| compound | symmetry | system | method | remark | result | expt. |
|---|---|---|---|---|---|---|
| CaIrO3-type MgGeO3 | - | -2% biaxial strain in the (010) plane | GGA-PBEsol | - | wavenumber of the lowest-lying optical phonon at the Brillouin zone centre (negative if imaginary) 121.9 cm-1; ⟨ε_∞⟩ 3.927; n_avg (long-wavelength limit, mean over directions) 1.982 | unstrained MgGeO3 (phase not stated): refractive index = 1.741 (at 589 nm, least principal value) |
| cubic CdNaCs2F6 | Fm-3m, no. 225 | +3.6% biaxial strain in the (001) plane, other dimensions held | GGA-PBEsol | - | wavenumber of the lowest-lying optical phonon at the Brillouin zone centre (negative if imaginary) 53.67 cm-1 | - |
| monoclinic Ga2ZnGeN4 | Pm, no. 6 | on the lattice of ZnAl2GeN4 | LC-ωPBE | - | calculated direct gap E_g,dir 8.021 eV | unstrained Ga2ZnGeN4 (alloy, P63mc): band gap = 3.02 eV |
| tetragonal SnZn4Te5 | I4/mmm, no. 139 | - | r²SCAN | without LO-TO splitting | highest optical phonon frequency at Γ 140 cm-1 | - |
| RuAl4 | P-6m2 | on the lattice of AgAl4 | r²SCAN | - | DOS near E_F (about ±0.2 eV) 0.463 states/eV per atom | - |
| tetragonal TaNa2CsS4 | I-42m, no. 121 | - | r²SCAN | - | average volume per atom 29.6 A^3/atom | - |
| tetragonal SrCs2F4 | I4/mmm, no. 139 | -1% biaxial strain in the (001) plane | PBEsol+D3(BJ) | - | wavenumber of the lowest-lying optical phonon at the Brillouin zone centre (negative if imaginary) 37.72 cm-1 | - |
| tetragonal PdNb6W | I4/mmm, no. 139 | - | GGA-PBEsol | - | ρ(300 K) 20.9 uOhm cm | - |
| BaSrTe2 | P4/mmm | +2% uniaxial strain along [001], other dimensions held | GGA-PBEsol | - | calculated VBM–CBM gap 1.48 eV | - |
| rhombohedral Zn4BeS5 | R3m, no. 160 | - | GGA-PBEsol | - | m_e* 0.20 m₀ | - |
| orthorhombic VCdCu2S2Se2 | Fmm2, no. 42 | - | GGA-PBEsol | - | magnetic moment 0.12 Bohr magnetons per atom | - |
| rhombohedral LaH2I | R-3m, no. 166 | +1.5% shear strain between [11-20] and [1-100] | HSE06+D3(BJ) | without LO-TO splitting | highest optical phonon frequency at Γ 1110 cm-1 | - |
| hexagonal SrO | P6_3/mmc, no. 194 | - | GGA-PBEsol | - | relative energy (rocksalt phase = 0) 73.88 meV per atom | - |
| trigonal Al2GaScN4 | P3m1, no. 156 | -0.5% uniaxial strain along [0001] | r²SCAN | - | wavenumber of the lowest-lying optical phonon at the Brillouin zone centre (negative if imaginary) 118.0 cm-1; κ_l,avg (300 K) 72.96 W/(m·K); κ_ph(300 K) perpendicular to the c axis 92.72 W/(m·K); c-axis phonon thermal conductivity κ_ph at T = 300 K 33.45 W/(m·K); isotropic average of the lattice thermal conductivity tensor at 300 K in the absence of isotopic disorder 74.60 W/(m·K) | - |
| monoclinic ScY5N6 | C2/m, no. 12 | - | GGA-PBEsol | - | formation energy -1.85 eV per atom | - |
| fergusonite NbLuO4 | C2/c, no. 15 | - | rSCAN | doubtful: it includes the strain energy of another functional's geometry | formation energy -3.49 eV per atom | - |
| tetragonal CoRuZrSc | P4mm, no. 99 | - | HSE | - | Debye temperature (elastic) 430.2 K | - |
| orthorhombic HfSeH2 | Pmn2_1, no. 31 | +2% uniaxial strain along [100], other dimensions held | GGA-PBEsol | without LO-TO splitting | highest optical phonon frequency at Γ 1348 cm-1 | - |
| rhombohedral TiS2 | R3m, no. 160 | - | GFN1-xTB (tight binding) | doubtful: it relaxed to a cell whose proportions differ from the given one's by over 8% | average volume per atom 16.9 A^3/atom | TiS2 (C2/m): volume = 39.12 Å³/atom (diffraction) |
| tetragonal AlZn2MgCa | I-4m2, no. 119 | +1.5% biaxial strain in the (001) plane | HSE | - | calculated VBM–CBM gap 0.00 eV | - |
| tetragonal Ti3La6O2 | I4/mmm, no. 139 | - | r²SCAN | - | formation energy -0.66 eV per atom | - |
| trigonal ZnCdBe2Se4 | P3m1, no. 156 | - | r2SCAN+D3(BJ)-ATM | - | wavenumber of the lowest-lying optical phonon at the Brillouin zone centre (negative if imaginary) 33.24 cm-1; ⟨ε_∞⟩ 6.030; n_avg (long-wavelength limit, mean over directions) 2.456 | - |
| L10 MnIr | P4/mmm, no. 123 | +2.25% uniaxial strain along [001], other dimensions held | GGA-PBEsol | - | magnetic moment 0.00 Bohr magnetons per atom | - |
| tetragonal MnNiCaGe2 | I-4m2, no. 119 | - | PET-OMat-S (machine-learned potential) | - | VRH shear modulus G 40.97 GPa; VRH Young's modulus 102.2 GPa; C11 119.0 GPa; C12 28.96 GPa; C13 49.53 GPa; C33 114.7 GPa | - |